DFT results

Q: What does PET-OMat-S (machine-learned potential) give for CdInGaSe4 in I-4, no. 82 (-4.5% biaxial strain in the (110) plane)?
A: The volume is 27 Å³ per atom.

Task: estimate the PBEsol+D3(BJ) result for fluorite-type LuH2 in Fm-3m.
Answer: volume 10 Å³ per atom
Experiment gives it a volume of 10.62 Å³/atom (diffraction).